We ran PBEsol on NiCoPt2 (space group Cmmm) (+1% biaxial strain in the (010) plane) and found that its magnetic moment is 0.84 μB/atom.
When Mg4VN4 (space group P-43m) (spins alternating (110) planes) is calculated with PBEsol, the magnetic moment is 0.00 μB/atom.
When a freestanding sheet of CrOCl (isotropic in-plane strain of +2.4%) is calculated with RPBE+U, the magnetic moment is 1.00 μB/atom.
We ran PBE on HfCrN (space group Cmmm) (+2.25% shear strain between [100] and [001]) and found that its magnetic moment is 0.23 μB/atom.
We ran PBEsol on Au2EuKAs2 (space group P-3m1) and found that its magnetic moment is 1.09 μB/atom.
When Mn2V8O15F5 (space group Amm2) is calculated with r2SCAN, the magnetic moment is 0.63 μB/atom.
When Fe17Sc2C3 (space group R-3m) (+1.2% [0001] uniaxial strain) is calculated with revPBE, the magnetic moment is 1.34 μB/atom.
When NiPdPtCo (space group Pmmm) is calculated with PBEsol, the magnetic moment is 0.84 μB/atom.
We ran PBE on Al2TiBiO6 (space group R3) and found that its magnetic moment is 0.10 μB/atom.
We ran r2SCAN on WMoS4 (space group P21/c) (at 5 GPa) and found that its magnetic moment is 0.65 μB/atom.
We ran LAK on AlTiPr2O6 (space group R-3) and found that its magnetic moment is 0.50 μB/atom.
When CdAgNiMn (space group P4mm) is calculated with LAK, the magnetic moment is 1.17 μB/atom.
We ran SCAN on FeBi2ScO6 (space group R3) (+1.5% [0001] uniaxial strain) (remark: not the ground state) and found that its magnetic moment is 0.50 μB/atom.
When Fe3Ni3C2 (space group C2) (-3% uniaxial strain along [001]) is calculated with PBEsol, the magnetic moment is 0.78 μB/atom.
When PtFe6Mn (space group Cmmm) (at 4.5 GPa) is calculated with PW91, the magnetic moment is 2.18 μB/atom.
We ran PBEsol on Sr2TiRuO6 (space group I4/m) (on the lattice of Sr2ZrRuO6) and found that its magnetic moment is 0.00 μB/atom.
When Co3CdO4 (space group P3m1) is calculated with PBE, the magnetic moment is 1.12 μB/atom.
When FeRuIn2O6 (space group R3) (lattice fixed to that of Bi2RuFeO6) is calculated with PBEsol (remark: doubtful), the magnetic moment is 0.31 μB/atom.
When CoFeMn2 (space group P4/mmm) (+1% [001] uniaxial strain) is calculated with SCAN, the magnetic moment is 1.80 μB/atom.
When NiMo6S8 (space group R-3) (at 4 GPa) is calculated with LDA, the magnetic moment is 0.00 μB/atom.
We ran vdW-DF-cx on Ba2FeTaO6 (space group P4/mmm) (remark: not the ground state) and found that its magnetic moment is 0.43 μB/atom.
When fct PtCo (FM state) is calculated with LDA, the magnetic moment is 1.07 μB/atom. In experiments on PtCo (P4/mmm), the net moment is 1.2 μB/atom.
We ran PBEsol on ZnCoO2 (space group P3m1) (-1.2% biaxial strain parallel to (0001)) and found that its magnetic moment is 0.73 μB/atom.
We ran PBE on FeCr9B6 (space group I4/m) and found that its magnetic moment is 0.08 μB/atom.